How well do first-principles methods describe huntite-type LaFe3(BO3)4?

Volume: calculated: r2SCAN+U 10.32 Å³/atom; GGA-PBE 10.57 Å³/atom; HSE06 10.26 Å³/atom; r²SCAN 10.28 Å³/atom | lab: 10.09 Å³/atom (diffraction)
Néel temperature: calculated: r2SCAN+U 34 K | lab: 22 K (by magnetisation and heat capacity, on a polycrystal)